Task: estimate the PBE result for AgAl5S8 [F-43m] (at 6 GPa).
Answer: calculated smallest direct gap 1.516 eV

Q: What does LDA give for SbNbAs2I2 [No. 187] (remark: doubtful: it includes the strain energy of another functional's geometry)?
A: The energy of formation is -0.19 eV per atom.

Task: estimate the PBE result for Al3Zr3Y2 [No. 38] (+2% (010) biaxial strain).
Answer: density of states within about 0.2 eV of the Fermi level 0.867 states/eV per atom, energy relative to the unstrained cell 3.405 meV/atom and mean in-plane stress, positive in tension 1.354 GPa

Task: estimate the AM05 result for Ni3Ru5 [No. 25] (remark: doubtful: it includes the strain energy of another functional's geometry).
Answer: energy of formation 0.13 eV per atom

Task: estimate the optB88-vdW result for WVS3Se [No. 156] (remark: doubtful: it includes the strain energy of another functional's geometry).
Answer: energy of formation -0.94 eV per atom

Q: What does PET-OMAD-S+D3(BJ) (machine-learned potential) give for ordered Ba0.5Ca0.5TiO3 [No. 225] (remark: without LO-TO splitting)?
A: The top optical phonon is 824 cm⁻¹.

Q: What does PBEsol give for VFeSr2O6 [No. 123]?
A: The net moment is 0.30 μB per atom.

Q: What does SCAN give for NbLuO4 [No. 115]?
A: The calculated band gap is 1.76 eV.

Task: estimate the PBE result for TiPb2TaO6 [Pmm2].
Answer: density 9.335 g/cm³, mean distance to the nearest neighbour 2.143 Å, lattice constant a 4.032 Å, lattice constant b 8.087 Å, lattice constant c 4.032 Å and mean distance from the Ti site to its 6 nearest neighbours 2.020 Å

Task: estimate the PET-OMAD-S (machine-learned potential) result for MoAl2 [I41/amd] (+1% biaxial strain in the (001) plane).
Answer: volume 15.0 Å³ per atom

Task: estimate the PBEsol result for SnO2 [P3221].
Answer: volume 16.5 Å³ per atom
Experiment gives SnO2 (P42/mnm) a volume of 11.92 Å³/atom (diffraction).

Task: estimate the GFN1-xTB (tight binding) result for B2NAs [No. 12].
Answer: volume 10.2 Å³ per atom